Simulation summary

Heusler Rh2CuSn [Fm-3m] by r²SCAN => average volume per atom 15 Å3/atom; vs measured: volume 14.51 Å³/atom (diffraction)
(100) tetragonal In$_{2}$Ni$_{2}$Ca surface [I4/mmm], 4.3 Å thick film by r²SCAN => average distance from each atom to its closest neighbor 2.505 Å, distance between the top and bottom atomic planes of the slab 2.444 Å, shortest interatomic distance d$_{min}$ 2.229 Å
Ta2Nb7 [C2/m], (010) surface, 7.0 Å film by PBEsol => density of states within about 0.2 eV of the Fermi energy 1.279 states/eV per atom
(110) orthorhombic NiPt$_{4}$Co$_{2}$Fe$_{3}$ surface [Pmm2], 6.4 Å thick film by EAM (force field) => surface energy σ 2.3 J m⁻²
(101) tetragonal RhTa surface [P4/mmm], 4.6 Å thick film by MVS => E$_{vac}$ − E$_{F}$ 4.6 eV
(100) tetragonal InMgCa surface [P4/nmm], 13.3 Å thick film by PBEsol (remark: doubtful) => density of states within about 0.2 eV of the Fermi energy 0.518 states/eV per atom
chalcopyrite cadmium tin diarsenide, Fe incorporated on the Cd sublattice (Fe$_\text{Cd}$), substituted fraction x = 1/8 by HSE06 => computed largest gap near E$_{F}$ 0.282 eV, computed HOMO-LUMO energy gap ΔE$_{HL}$ 0.282 eV, total spin magnetic moment of the cell 4 μ_B, maximum local spin moment 3.561 μ_B; vs measured: undoped CdSnAs2 (chalcopyrite, I-42d): band gap 0.26 eV (0 K)
rhombohedral Zn$_{6}$MgS$_{7}$ [R3m], N incorporated on the S sublattice (N$_\text{S}$) (site 7 of 7), substituted fraction x = 1/21 by LDA (remark: doubtful: it includes the strain energy of another functional's geometry) => ΔE$_{sub}$ 2.2 eV
rhombohedral AuK$_{2}$Cs$_{3}$As$_{2}$ [R-3m], neutral Au on the As site (Au$_\text{As}$), 32-atom host supercell by PBEsol => computed largest gap near E$_{F}$ 0.461 eV, computed HOMO-LUMO energy gap ΔE$_{HL}$ 0.237 eV
rhombohedral GaIn$_{2}$Sc$_{2}$N$_{5}$ [R3m] by r²SCAN => ΔH$_{f}$ -0.9 eV atom⁻¹
orthorhombic Mn$_{6}$B$_{2}$Si [Immm], Ni incorporated on the Mn sublattice (Ni$_\text{Mn}$) (3-fold site), substituted fraction x = 1/24 by r²SCAN (remark: doubtful: the cells may be in different spin or electronic states, so their differences needn't come from the stated change) => total spin magnetic moment of the cell 38.56 μ_B
(10-10) trigonal Nb$_{5}$Ta$_{4}$ surface [P-3m1], 12.0 Å thick film by r²SCAN => surface energy σ 2.6 J m⁻²